{"compound": "cubic PtIn2", "space_group": "Fm-3m", "system": "+1% biaxial strain in the (001) plane", "method": "DFT-r2SCAN", "atomic volume [A^3/atom]": 22.1, "experimental value": "unstrained PtIn2 (Fm-3m): volume = 21.37 Å³/atom (diffraction)"}